DFT results

RaSc2F8 in C2/m / r²SCAN / atomic volume 12.7 Å3/atom
AgMgSn2Te4 in P2/m / r2SCAN+rVV10 / atomic volume 28.1 Å3/atom
BPt2Rh4Sn2 in I4/mmm / r²SCAN / atomic volume 14.7 Å3/atom
HgAl2Te3S in P1 / r2SCAN+rVV10 / atomic volume 29.8 Å3/atom
Zr2CuP in Amm2 / r²SCAN / atomic volume 17.1 Å3/atom
Sb2TeY4 in I-42d / r2SCAN+rVV10 / atomic volume 27.4 Å3/atom
BaLa2Mn3O9 in P-3c1 / r2SCAN+U / atomic volume 12.0 Å3/atom
ClCs4FTe in P21/m / r2SCAN+rVV10 / atomic volume 40.1 Å3/atom
CdCs6O4 in P63mc / r2SCAN+rVV10 / atomic volume 25.6 Å3/atom
Cs2OS2Si in P-1 / r2SCAN+rVV10 / atomic volume 29.9 Å3/atom
Ba3CrO9Ti2 in C2/m / r2SCAN+U / atomic volume 12.6 Å3/atom
Rb2InP in Amm2 / r2SCAN+rVV10 / atomic volume 37.0 Å3/atom
AsCaClO2 in P21/m / r²SCAN / atomic volume 17.9 Å3/atom
Fr4SeTe in P4/mmm / r2SCAN+rVV10 / atomic volume 55.8 Å3/atom
LiSr3Bi2H in Pnma / r2SCAN+rVV10 / atomic volume 28.8 Å3/atom
HNpO6Sr2 in P1 / r²SCAN / atomic volume 14.7 Å3/atom
Au5LaPd6 in Immm / r²SCAN / atomic volume 17.3 Å3/atom
CsRbRu2S4 in Cm / r2SCAN+rVV10 / atomic volume 26.4 Å3/atom
CoCuMg in Imma / r²SCAN / atomic volume 13.8 Å3/atom
Au8Al2Bi in C2/m / r²SCAN / atomic volume 18.5 Å3/atom
ZrPdAl in Cmcm / r²SCAN / atomic volume 17.7 Å3/atom
AuP3Pr2 in Pnma / r²SCAN / atomic volume 22.4 Å3/atom [lab value: volume = 21.60 Å³/atom (diffraction)]
GaMn2Nb in Fm-3m / r²SCAN / atomic volume 15.0 Å3/atom
Cs2ZrGe3O9 in P63/m / r²SCAN / atomic volume 16.8 Å3/atom
Ba3In5Pd6 in Immm / r²SCAN / atomic volume 24.0 Å3/atom
IrRhSr2 in Cm / r2SCAN+rVV10 / atomic volume 32.6 Å3/atom
La4ZnGa2 in R-3m / r²SCAN / atomic volume 29.4 Å3/atom
Ag3InMg in P21/c / r²SCAN / atomic volume 18.9 Å3/atom
Ga2InLa in P4/mmm / r²SCAN / atomic volume 23.7 Å3/atom
PmS6Tl3Y2 in C2/m / r2SCAN+rVV10 / atomic volume 26.2 Å3/atom
Li3YSe3 in R-3 / r²SCAN / atomic volume 22.1 Å3/atom
F6LiMgSc in P42nm / r²SCAN / atomic volume 11.3 Å3/atom